Calculations on monoclinic ZrSc4O in C2/m, monoclinic with r²SCAN+rVV10 yield a V/N of 19.6 A^3/atom.
With r²SCANh, we obtain for cubic In31PbN32 in Pm-3m, cubic a V/N of 12.6 A^3/atom.
Calculations on orthorhombic Zn2BaO3 in Cmc21, orthorhombic with HSE06 hybrid DFT yield a V/N of 15.0 A^3/atom.
With r2SCAN meta-GGA, we obtain for tetragonal Ir2Ti2Ca in I4/mmm, tetragonal a V/N of 19.4 A^3/atom.
Calculations on orthorhombic Bi2Ba in Cmcm, orthorhombic with r²SCAN+rVV10 yield a V/N of 36.7 A^3/atom.
Calculations on tetragonal Ag4KTe3 in P4/mmm, tetragonal with r2SCAN meta-GGA yield a V/N of 27.7 A^3/atom.
Calculations on orthorhombic TaZr3Si2 in Fmm2, orthorhombic with r2SCAN meta-GGA yield a V/N of 18.4 A^3/atom.
Calculations on monoclinic ordered LaI1.5Cl1.5 in Cm, monoclinic with r²SCAN+rVV10 yield a V/N of 31.5 A^3/atom.
With r²SCAN+rVV10, we obtain for LuIrBr in P-3m1 a V/N of 25.6 A^3/atom.
Calculations on tetragonal In3YS6 in I41/amd, tetragonal (no spin) with r²SCAN+rVV10 yield a V/N of 24.4 A^3/atom.
Calculations on RbTbS2 in R-3m with r²SCAN+rVV10 yield a V/N of 27.2 A^3/atom. When it is measured, the volume is 27.48 Å³/atom (293 K, diffraction).
With r2SCAN meta-GGA, we obtain for TlZr2N MAX phase a V/N of 17.7 A^3/atom.
With r²SCAN+rVV10, we obtain for Sc2GeO5 in C2/c a V/N of 12.6 A^3/atom. When Sc2GeO5 (C2/c) is measured, the volume is 12.69 Å³/atom (diffraction).
With r2SCAN meta-GGA, we obtain for tetragonal V3LaSr3O10 in P4/mmm, tetragonal a V/N of 12.2 A^3/atom.
Calculations on triclinic VRu3Ba12O28 in P1, triclinic with r2SCAN meta-GGA yield a V/N of 16.2 A^3/atom.
With r2SCAN meta-GGA, we obtain for Ta5Al3C in P63/mcm a V/N of 15.4 A^3/atom.